crystal  space group  case  theory  remark  result  experiment
Sc2InGaN4  Pm  -  PET-OMat-S (machine-learned potential)  -  energy relative to the ordered Amm2 structure -12.34 meV per atom  -
VZn5Ag2  I4/mmm  -  PET-OMat-S (machine-learned potential)  -  mean atomic volume 15.3 A^3/atom  -
rhombohedral Ga6AlAs6Sb  R3m, rhombohedral  -  PET-OMat-S+D3(BJ) (machine-learned potential)  -  minimum optical phonon frequency ω_min at the Γ point (imaginary modes negative) 30.69 1/cm  -
tetragonal TiNi4Sn3  I4/mmm, tetragonal  -  SCAN  -  electronic density of states near the Fermi level (within about 0.2 eV) 0.419 states/eV per atom  -
orthorhombic CaGa2Se2Te2  Cccm, orthorhombic  -  PET-OMAD-S (machine-learned potential)  without LO-TO splitting  highest phonon wavenumber at q = 0 (without LO–TO splitting) 257 1/cm  -
monoclinic Ba4RhP  C2/m, monoclinic  -  MACE-MPA-0 (machine-learned potential)  -  minimum optical phonon frequency ω_min at the Γ point (imaginary modes negative) 44.14 1/cm  -
tetragonal In4GeS3  I4/mmm, tetragonal  at a pressure of 2 GPa  PBEsol+D3(BJ)  -  electronic density of states near the Fermi level (within about 0.2 eV) 0.259 states/eV per atom  -
monoclinic Pd4AuIn  C2/m, monoclinic  -  PET-OMAD-S (machine-learned potential)  -  Voigt–Reuss–Hill shear modulus 49.65 GPa; Young's modulus (Voigt–Reuss–Hill average) 135.5 GPa; ν_VRH 0.365; longitudinal sound velocity v_l (polycrystalline) 4.224 km s⁻¹; transverse sound velocity v_t of the polycrystalline aggregate 1.950 km s⁻¹; Debye temperature from elastic wave velocities 261.6 K  -
2H-tantalum(IV) sulfide  -  -  RPA@r²SCAN  -  enthalpy of formation -1.25 eV/atom  formation enthalpy = -354 kJ/mol (powder, Kubaschewski's thermochemical tables)
trigonal MgZnSi2O6  P3m1, trigonal  -  GGA-PBEsol  -  absorption edge at α = 10 μm⁻¹ 3.529 eV; power reflection coefficient at 589 nm 12.89 %; refractive index n (λ = 589 nm) 2.120; k (589 nm) 0.029; refractive index n (λ = 193 nm) 2.068; k (193 nm) 0.446  -
tetragonal Cs2WCl4I2  I4/mmm, tetragonal  -  PET-MAD-S 1.6 (machine-learned potential)  -  single-crystal elastic constant C44 9.54 GPa; ν_VRH 0.249; longitudinal sound velocity v_l (polycrystalline) 2.158 km s⁻¹; transverse sound velocity v_t of the polycrystalline aggregate 1.248 km s⁻¹; Debye temperature from elastic wave velocities 127.1 K  -
Cd3LaZr2  P4/mmm  -  r2SCAN meta-GGA  -  mean atomic volume 23.5 A^3/atom  -
K2NaUCl6  Fm-3m  -  SevenNet-0 (machine-learned potential)  -  mean atomic volume 32.6 A^3/atom  -
XeF2  I4/mmm  -  rVV10  -  minimum optical phonon frequency ω_min at the Γ point (imaginary modes negative) 125.0 1/cm  -
tetragonal Hf3Te2  I4/mmm, tetragonal  -1.2% (001) biaxial strain  r²SCAN+D3(BJ)  -  out-of-plane strain ε_⊥ for the (001) orientation 0.716 %  -
trigonal MgLaNi2Ga2  P-3m1, trigonal  +2.4% (0001) biaxial strain  PBEsol+DMFT  -  max. long-lived d moment (PM state) 0.058 μ_B; largest instantaneous d-electron local moment 0.975 μ_B; quasi-particle mass in units of the bare band mass 1.164  -